[DFT-PBE] ZrTiSiGe (space group Pm), -1.6% axial strain in the [010] direction: D(E) averaged from about 0.4 eV below to about 0.4 eV above EF = 0.405 states/eV per atom
[DFT-PBEsol] NiFe (space group Pmm2): volume per atom = 10.9 Å3/atom; vs expt.: NiFe (P4/mmm): volume 11.49 Å³/atom (diffraction)
[vdW-DF2] calcium lanthanum sulfide (space group I4̄2d): conduction-band effective mass = 0.60 m₀
[optB88-vdW] InScAsCl (space group R3m), at the lattice parameters of InGaAsCl (remark: doubtful): orientationally averaged effective hole mass (harmonic average) = 2.217 m₀
[PET-OMAD-S+D3(BJ) (machine-learned potential)] ordered Cd₀.₁₂₅Zn₀.₈₇₅S (space group P3m1), applied [0001]–[11̄00] shear of +3.6%: strain energy Es = 1.994 meV per atom, tangential stress = 0.924 GPa
[DFT-PBE] WGeSi (space group I4mm): D(E) averaged from about 0.2 eV below to about 0.2 eV above EF = 0.164 states/eV per atom, mean Fermi velocity ⟨vF⟩ = 4.820 10⁵ m/s
[SevenNet-l3i5 (machine-learned potential)] ordered Sc₀.₂₅Ga₀.₇₅N (space group Pm3̄m), biaxially strained by +0.5% in the (110) plane: lowest q = 0 optical phonon frequency ν_opt (minus sign if imaginary) = -84.68 cm^-1
[DFT-PBEsol] wolframite nickel tungstate, -3% (100) biaxial strain, out-of-plane dimension fixed: magnetization M = 0.33 μ_B/atom
[BLYP] manganese titanate (space group R3c), pressurized to 4 GPa: magnetization M = 0.00 μ_B/atom
[vdW-DF-cx] α-CsSnI3 (space group Pm-3m): bulk modulus = 18 GPa
[SevenNet-0 (machine-learned potential)] Sn₂GeSiO₈ (space group P2): G_VRH = 97.36 GPa, Hill Young's modulus EH = 252.2 GPa, Poisson's ratio (Hill) = 0.295, polycrystalline longitudinal elastic wave velocity vl = 7.353 km/s, shear sound speed (polycrystalline) = 3.963 km/s, Debye temperature from elastic constants = 603.3 K
[DFT-PBE] CaZnAsI (space group R3m): conduction-band effective mass = 0.11 m₀
[PW91] Lu₃Mn₃Ga₂Si (space group P6̄), FM ordering: D(E) averaged from about 0.4 eV below to about 0.4 eV above EF = 0.869 states/eV per atom, spin polarization near the Fermi level = -36.59 %, largest on-site spin moment = 2.469 μB
[DFT-PBEsol] cobalt chromate (space group Cmcm): magnetization M = 0.11 μ_B/atom
[mBJ] ScBi2FeO6 (space group R3), +3% biaxial strain in the (0001) plane (remark: doubtful): conduction-band effective mass = 5.83 m₀
[EAM (force field)] AgCuAl₂ (space group P6̄m2) (remark: doubtful: it relaxed to a cell whose proportions differ from the given one's by over 8%): bulk modulus = 103 GPa
[PET-OMat-S (machine-learned potential)] MnCoPt₄Al₂ (space group R3̄m): volume per atom = 14.5 Å3/atom
[DFT-PBE] Mn20Al3B6 (space group Fm-3m): magnetization M = 0.67 μ_B/atom
[GW (G₀W₀@PBE)] zinc-blende aluminum phosphide: computed minimum direct energy gap = 4.207 eV; vs expt.: smallest direct gap 3.62 eV (zincblende, 298 K)
[PET-OMat-S (machine-learned potential)] ordered Ta₀.₂Nb₀.₈C (space group R3̄m): volume per atom = 11.4 Å3/atom
[DFT-PBEsol] KMoS₂ (space group P1̄), uniaxial ε_[100] = +2%, ε⊥ = 0 (remark: doubtful): orientationally averaged effective hole mass (harmonic average) = 1.854 m₀
[WC] In7P5As2 (space group R3m) (remark: doubtful: the gap is so narrow that the bands may be inverted): conduction-band effective mass = 0.03 m₀
[DFT (LDA)] ordered InSb₀.₅As₀.₅ (space group P4̄m2), +3% (001) biaxial strain, out-of-plane dimension fixed: strain energy Es = 17.96 meV per atom, average in-plane stress (σxx + σyy)/2 (tensile > 0) = 2.954 GPa
[DFT-PBEsol] perovskite lanthanum lutetium oxide, +3% axial strain in the [001] direction: volume per atom = 14.6 Å3/atom